First-principles data

Formula	Space group	Case	Theory	Remark	Result	observed
trigonal InGa5SbAs5	P3m1	-	PET-MAD-S 1.6+D3(BJ) (machine-learned potential)	-	atomic volume 24 Å^3/atom	-
indium mononitride	-	uniaxially strained by +3% along [0001]	PBEsol	-	calculated energy band gap 0.0 eV	unstrained InN (P63mc): band gap = 0.7 eV (photoluminescence)
In5P2As3	Imm2	+0.75% biaxial strain in the (010) plane	r2SCAN	-	longest In–neighbour distance in the first coordination sphere 2.649 angstrom; strain perpendicular to the (010) plane -0.492 %	-
rhombohedral ordered Mg0.5Zn0.5GeO3	R3	-	SevenNet-l3i5 (machine-learned potential)	-	min. optical phonon freq. at Γ (imag. as negative) 122.4 cm^-1	-
Zr4SSe7	C2	-	PBE	-	electron effective mass 1.01 m_e	-
orthorhombic ordered SrZr0.5Ti0.5O3	Pmm2	P = 4 GPa	PET-OMat-S (machine-learned potential)	-	atomic volume 13 Å^3/atom	-
trigonal Nb3Co2NiSi3	P3m1	-	PET-OMat-S (machine-learned potential)	-	min. optical phonon freq. at Γ (imag. as negative) 74.33 cm^-1	-
CsBa2AsBr2	P-6m2	+1.5% biaxial strain in the (0001) plane	r2SCAN	-	calculated energy band gap 1.4 eV	-
monoclinic SiCO4	P21	biaxial ε_∥ = +2.4%, (010) plane	r2SCAN	-	atomic volume 11 Å^3/atom	-
orthorhombic HfSnS4	Imma	biaxially strained by -2.25% in the (010) plane, cell otherwise fixed	PBE0@PBE	-	calculated energy band gap 1.6 eV	-
hexagonal ordered GaSe0.5S0.5	P63mc	uniaxially strained by -2% along [1-100]	mBJ	-	electron effective mass 0.53 m_e	-
tetragonal Fe2PtNi9	P4/mmm	-	EAM (force field)	without LO-TO splitting	highest Γ-point phonon frequency 309 cm^-1	-
SrRuO3	I4/mcm	-	PBE	-	calculated energy band gap 0.0 eV	SrRuO3 (phase not stated): band gap = 0 eV (metallic, no gap)
Hf3TiO8	Cmmm	-	PBEsol	-	min. optical phonon freq. at Γ (imag. as negative) -264.4 cm^-1	-
cubic mercury difluoride	Fm-3m	P = 2.5 GPa	PBEsol+SOC	-	hole effective mass (harmonic mean over directions) 2.128 m_e	-
β-tritin tetranitride	-	biaxial ε_∥ = +3%, (0001) plane	PBEsol	-	atomic volume 17 Å^3/atom	-